First-principles data

Zn₂MgCdSe₂Te₂ (space group Cmm2, orthorhombic) by r²SCAN → E_f -0.80 eV per atom
Al₂Cu₂Ag₂Au₃ (space group P3m1, trigonal) by PET-OMat-S (machine-learned potential) → V/N 15.9 Å³ per atom
ordered Zr₀.₂₅Ti₀.₇₅S₂ (space group P4̄m2, tetragonal) by GFN1-xTB (tight binding) (remark: doubtful: it relaxed to a cell whose proportions differ from the given one's by over 8%) → V/N 20.9 Å³ per atom
Al₆CuRu₂ (space group C2/m, monoclinic) by GGA-PBE → V/N 14.2 Å³ per atom
ordered Si₀.₅Ge₀.₅ (space group Imm2, orthorhombic) by Tersoff (force field) → elastic-constant Debye temperature TD 447.9 K
ordered Sn₀.₂₅Ge₀.₇₅ (space group P3̄m1, trigonal), +1.6% isotropic strain within the (0001) plane by GGA-PBEsol → lattice strain Δd/d0 of the (0001) planes -0.642 %
PtPd2Co3Si3 (space group Amm2) by MACE-MPA-0 (machine-learned potential) → K0 195 GPa
HfSiC₂ (space group P6₃mc, hexagonal) by PET-OMat-S+D3(BJ) (machine-learned potential) → polycrystalline shear modulus in the Voigt-Reuss-Hill approximation 45.43 GPa, isotropic Young's modulus in the Voigt–Reuss–Hill (VRH) scheme 124.7 GPa, elastic tensor component C11 264.3 GPa, elastic tensor component C12 93.26 GPa, elastic tensor component C13 125.8 GPa, elastic tensor component C33 252.7 GPa
Au (space group Im-3m) by GGA-PBE → V/N 18.2 Å³ per atom [observed: Au (Fm-3m): volume = 16.96 Å³/atom (diffraction)]
TiMgO₃ (space group P4mm, tetragonal) by MACE-MPA-0 (machine-learned potential) → V/N 13.1 Å³ per atom [observed: TiMgO3 (R-3): volume = 10.25 Å³/atom (diffraction)]
Na₂K₂OI₂ (space group I4/mmm, tetragonal) by GGA-PBEsol (remark: without LO-TO splitting) → highest phonon wavenumber at q = 0 (without LO–TO splitting) 384 cm⁻¹
Cr₂Cd₃Si₄O₁₄ (space group C2, monoclinic) by PBE+U → unit-cell parameter a 13.50 Å, unit cell dimension b 9.261 Å, cell length c 4.387 Å, conventional unit-cell parameter β 91.30 deg
Pd₃Co₅Si₂Ge₂ (space group Pmm2, orthorhombic), at p = 4.5 GPa by LDA → electronic density of states near the Fermi level (within about 0.4 eV) 0.803 states/eV per atom, spin polarization near the Fermi level -11.66 %, largest local magnetic moment (spin contribution) 0.395 Bohr magnetons
ordered Ge₀.₅Si₀.₅O₂ (space group C222₁, orthorhombic) by r²SCAN → theoretical electronic band gap 5.20 eV
Cu by vdW-DF-cx → K0 173 GPa [observed: bulk modulus = 140 GPa (293 K, soft)]
B20 MnSi, -2.4% isotropic strain within the (001) plane by GGA-PBEsol (remark: doubtful) → strain energy 20.11 meV/atom